Simulation summary

formula & space group & system & theory & remark & bulk modulus [GPa] & lab value \\
\hline
Ge1 Pt1 Ru1 Si1 & No. 4 & - & PET-OMat-S (machine-learned potential) & - & 104 & - \\
Al4AsSb2P & Pm & - & PET-OMat-S (machine-learned potential) & - & 58 & - \\
Na2Zn2SiSe & P4mm & - & PET-OMAD-S (machine-learned potential) & - & 36 & - \\
K3P & P63/mmc & - & DFT-PBE & - & 14 & - \\
barium hafnium zirconium oxide (Ba$_{2}$HfZrO$_{6}$) & No. 123 & - & PBEsol+U & - & 166 & - \\
KBr & Fm-3m & on the lattice of KI & PBE+D3(BJ) & - & 9 & unstrained KBr (rocksalt, Fm-3m): bulk modulus = 14.8 GPa (293 K) \\
niobium aluminum nitride (Nb$_{3}$AlN$_{4}$) & No. 221 & - & DFT-PBE & - & 276 & - \\
iron iridium nickel silicide (FeIr$_{3}$Ni$_{2}$Si$_{3}$) & No. 156 & - & MACE-MPA-0 (machine-learned potential) & - & 202 & - \\
intermetallic Re$_{3}$Mn$_{3}$Pt$_{2}$ & No. 187 & - & PET-OMat-S (machine-learned potential) & - & 265 & - \\
indium silver oxide (InAgO) & No. 123 & - & MACE-MPA-0 (machine-learned potential) & - & 83 & - \\
intermetallic PdCd$_{3}$ & No. 221 & - & DFT-PBE & - & 83 & - \\
Mg5STe4 & R3m & - & MACE-MPA-0 (machine-learned potential) & - & 41 & - \\
RuPtPdNi & Pmmm & - & PET-OMat-S (machine-learned potential) & - & 219 & - \\
tungsten chromium oxide (W$_{2}$CrO$_{9}$) & No. 65 & - & DFT-PBE & - & 168 & - \\
magnesium difluoride & No. 194 & - & PET-OMat-S (machine-learned potential) & - & 73 & MgF2 (P42/mnm): bulk modulus = 99.1 GPa \\
scandium aluminum nitride (Sc$_{2}$AlN$_{3}$) & No. 12 & - & PET-OMAD-S (machine-learned potential) & - & 214 & - \\
As1 Mo1 Si1 & No. 129 & - & DFT-r2SCAN & - & 168 & - \\
Au2 Hg1 Si1 Te4 & No. 121 & - & SevenNet-0 (machine-learned potential) & - & 44 & - \\
As4 Cl3 P3 & No. 7 & - & PET-OMAD-S+D3(BJ) (machine-learned potential) & - & 8 & - \\
intermetallic Mn$_{3}$Fe$_{3}$Sn$_{2}$ & No. 99 & - & PET-OMat-S (machine-learned potential) & - & 65 & - \\
zinc metasilicate & No. 12 & - & MACE-MPA-0 (machine-learned potential) & - & 162 & ZnSiO3 (ilmenite): bulk modulus = 216 GPa (K' assumed 4, static compression XRD) \\
intermetallic FePd$_{3}$ & No. 123 & - & PET-OMat-S (machine-learned potential) & not the ground state & 127 & FePd3 (atomically ordered cubic (Cu3Au type), Pm-3m): bulk modulus = 188 GPa (single crystal, high-pressure single-crystal neutron diffraction) \\
ordered Ta$_{0.5}$Nb$_{0.5}$Ru$_{3}$ & No. 123 & - & PET-OMat-S (machine-learned potential) & - & 253 & - \\
Si5Ge7 & P3 & - & PET-OMAD-S (machine-learned potential) & - & 73 & - \\
beta-mercuric sulfide & - & - & DFT-PBEsol & - & 60 & HgS (cinnabar, P3121): bulk modulus = 19.4 GPa (diamond-anvil powder XRD) \\
Li2TaNbS6 & R3 & - & SevenNet-0 (machine-learned potential) & - & 14 & - \\
ordered In$_{0.8}$Ga$_{0.2}$P & No. 119 & - & PET-OMAD-S (machine-learned potential) & - & 68 & - \\
Mo1 S2 Se2 W1 & No. 187 & - & GFN1-xTB (tight binding) & doubtful: it relaxed to a cell whose proportions differ from the given one's by over 8% & 54 & - \\
tin silicide (SnSi$_{5}$) & No. 36 & - & GFN1-xTB (tight binding) & - & 72 & - \\
potassium lanthanum titanium oxide (KLaTi$_{2}$O$_{6}$) & No. 225 & - & SevenNet-l3i5 (machine-learned potential) & - & 171 & - \\
ordered Cd$_{0.25}$Zn$_{0.75}$Se & No. 156 & on the lattice of CdZn3S4 & Stillinger-Weber (force field) & - & 128 & - \\
rock-salt hafnium mononitride & - & - & DFT-r2SCAN & - & 292 & bulk modulus = 260 GPa \\